Simulation summary

r2SCAN meta-GGA gives monoclinic YAs2P3 (P21/m) an average volume per atom of 22.1 Å³/atom.
DFT (PBEsol) predicts that K3BaMgSi (P4/nmm) has an average volume per atom of 48.8 Å³/atom.
r2SCAN+rVV10 gives orthorhombic LuZn2 (Imma) an average volume per atom of 18.2 Å³/atom.
DFT (PBE) gives hexagonal Au2TlBi (P-6m2) an average volume per atom of 26.0 Å³/atom.
r2SCAN+D4 gives LaIO4 (Pc) an average volume per atom of 15.3 Å³/atom.
Measurements on BaCu2Se2 (I4/mmm) find a volume of 21.52 Å³/atom (diffraction). r2SCAN meta-GGA gives tetragonal BaCu2Se2 (I4/mmm) an average volume per atom of 21.5 Å³/atom.
r2SCAN meta-GGA gives cubic Zr3Ga (Pm-3m) an average volume per atom of 20.5 Å³/atom.
r2SCAN+rVV10 gives tetragonal CaN2 (I4/mmm) an average volume per atom of 12.5 Å³/atom.
r2SCAN meta-GGA predicts that cubic PtZnSi (F-43m) has an average volume per atom of 16.3 Å³/atom.
r2SCAN+rVV10 predicts that orthorhombic Rb2SiP2 (Ibam) has an average volume per atom of 29.2 Å³/atom.
r2SCAN meta-GGA gives LaLuS3 (Pnma) an average volume per atom of 24.4 Å³/atom.
r2SCAN meta-GGA predicts that orthorhombic AcNiSn2 (Cmcm) has an average volume per atom of 24.9 Å³/atom.
r2SCAN meta-GGA gives hexagonal Ac3RuIr2Sn3 (P-62m) an average volume per atom of 24.6 Å³/atom.
rev-vdW-DF2 predicts that rhombohedral NH4GeI3 (R3m) has an average volume per atom of 23.2 Å³/atom.
r2SCAN+rVV10 predicts that tetragonal Na2SrSbH (I4/mcm) has an average volume per atom of 23.9 Å³/atom.
r2SCAN meta-GGA gives Pb4MgIn2O8 (P-1) an average volume per atom of 16.5 Å³/atom.